Calculated properties

Hg3FeSe4 (space group R3m) (double counting: fixed, kelvin: 600) was studied in PBEsol+DMFT at 600 K with a fixed double counting, paramagnetic, where its paramagnet's gap by DMFT equals 0.0 eV, its paramagnet's largest lasting local moment along one axis by DMFT equals 3.4 μB and its largest instantaneous local moment along one axis by DMFT equals 3.44 μB.
orthorhombic BaSrSiO4 (space group Cmc21) was studied in DFT-HSE06, where its calculated least direct gap equals 5.85 eV.
In experiments on LaTiO3 (Pnma), the volume is 12.52 Å³/atom (diffraction). orthorhombic LaTiO3 (space group Pnma) was studied in r2SCAN+U, where its volume equals 13 Å³ per atom.
Within DFT-PBE, cubic Na5Ni3H12 (space group Im-3m) is found to have a density of 2.83 g/cm³, an energy above competing phases of 16 meV/atom, a cohesive energy of 2.50 eV/atom and a states at Fermi level of 0.11 per eV per atom.
monoclinic Na2MnTeO6 (space group P21/c) was studied in DFT-PBE, where its net moment equals 0.3 μB per atom.
monoclinic Fe3(H2PO4)(PO4)(OH)5·H2O (space group Cm) was studied in r2SCAN+U+rVV10, where its angle from collinear of the spiral's nearest spins that turn equals 72 °.
monoclinic Fe2OF4 (space group C2/m) was studied in r2SCAN+U, where its density equals 3.59 g/cm³ and its energy above competing phases equals 36 meV/atom.
Experiment gives KCu3S2 (C2/m) a band gap of 1.46 eV (powder, UV-vis absorption). monoclinic KCu3S2 (space group C2/m) was studied in r2SCAN+rVV10, where its calculated band gap equals 0.8 eV.
monoclinic Tl2Cd3Se4 (space group C2/c) was studied in r2SCAN+rVV10, where its density equals 7.18 g/cm³, its energy above competing phases equals 12 meV/atom and its cohesive energy equals 2.78 eV/atom.
ReO3-type CaHfF6 was studied in an optimally tuned hybrid (PBE-based, with a spin-orbit correction), where its calculated excess of the least direct gap over the band gap, by the optimally tuned hybrid equals 0.00 eV.
Within DFT-r2SCAN, monoclinic Cs2Zn3N2S (space group Cc) is found to have a net moment of 0.0 μB per atom.
CaFeSi2O6 (space group C2/c) was studied in DFT-PBE, where its calculated least direct gap equals 0.28 eV.
Experiment gives KNbF6 (P-4c2) a volume of 16.85 Å³/atom (diffraction). cubic KNbF6 (space group F-43m) was studied in PBE0, where its volume equals 21 Å³ per atom.
Within r2SCAN+D4, orthorhombic IF3 (space group Pnma) is found to have a net moment of 0.0 μB per atom.
Within r2SCAN+rVV10, TlCuFe2S4 (space group P4122) is found to have a largest atomic moment of 3.32 μB, a magnetisation of 0.00 T and a lead of parallel spins over the best other order of -465 meV per magnetic atom.
Within PBEsol+DMFT at 600 K, paramagnetic, rhombohedral FeAlO2 (space group R-3m) (double counting: following, kelvin: 600) is found to have a gap of the paramagnet by DMFT of 0.7 eV, a paramagnet's largest lasting local moment along one axis by DMFT of 3.0 μB and a largest instantaneous local moment along one axis by DMFT of 3.11 μB.
Within DFT-r2SCAN, cubic TlAlO2 (space group Fd-3m) is found to have a net moment of 0.0 μB per atom.
Within r2SCAN+U, Na2Mn3(AsO4)3 (space group C2/c) is found to have a density of 4.27 g/cm³, an energy above competing phases of -17 meV/atom and a states at Fermi level of 0.08 per eV per atom.
tetragonal RaBaReO4 (space group I4mm) was studied in DFT-r2SCAN, where its energy of formation equals -2.4 eV per atom.
Within DFT-PBE, monoclinic Be5P4N10 (space group Cm) is found to have a net moment of 0.0 μB per atom.
Within DFT-r2SCAN, monoclinic KNbWO6 (space group P2) is found to have an energy of formation of -2.6 eV per atom.
Within DFT-PBE, orthorhombic Cr2NiSi6 (space group C222) is found to have a calculated band gap of 0.0 eV.
As measured, CsClO4 (F-43m) has a volume of 21.01 Å³/atom (diffraction). orthorhombic CsClO4 was studied in DFT-r2SCAN, where its volume equals 19 Å³ per atom.
monoclinic Pb2ScRuO6 (space group C2/m) was studied in DFT-r2SCAN, where its calculated least direct gap equals 1.04 eV.
Within DFT-r2SCAN, hexagonal Ru4Ir3B3 (space group P63mc) is found to have a density of 14.46 g/cm³, a cohesive energy of 6.62 eV/atom and a states at Fermi level of 0.76 per eV per atom.
Within DFT-r2SCAN, tetragonal AgIn3Bi (space group P4/nmm) is found to have an energy of formation of 0.0 eV per atom.
Within DFT-PBE, cubic Ta2TcFe (space group Fm-3m) is found to have a largest atomic moment of 1.22 μB, a magnetisation of 0.00 T, a size of the spin polarisation at Fermi level of 0.0 % and a lead of parallel spins over the best other order of -13 meV per magnetic atom.
cubic TmAg2In (space group Fm-3m) was studied in DFT-PBE, where its density equals 9.89 g/cm³, its energy above competing phases equals -40 meV/atom and its states at Fermi level equals 0.36 per eV per atom.
triclinic K4Cu4AlF15 (space group P-1) was studied in DFT-r2SCAN, where its calculated band gap equals 1.1 eV.
Within DFT-r2SCAN, monoclinic K2Cu3O4 (space group C2/m) (remark: the magnetic order is undecided) is found to have a net moment of 0.1 μB per atom.
HfFeP (space group P-62m) was studied in DFT-r2SCAN, where its energy of formation equals -1.0 eV per atom.
cubic CaCdSn (space group F-43m) was studied in DFT-r2SCAN, where its volume equals 28 Å³ per atom.